First-principles data

Within MACE-MPA-0 (machine-learned potential), La$_{6}$CdInC$_{2}$ (space group P4/mmm, #123) ((110)-plane biaxial strain: +1.6%) is found to have a volume of 28.3 A^3/atom.
Within MEAM (force field), NiAl (space group R$\bar{3}$m, #166) is found to have a volume of 12.8 A^3/atom. Experiment gives NiAl (Pm-3m) a volume of 11.96 Å³/atom (diffraction).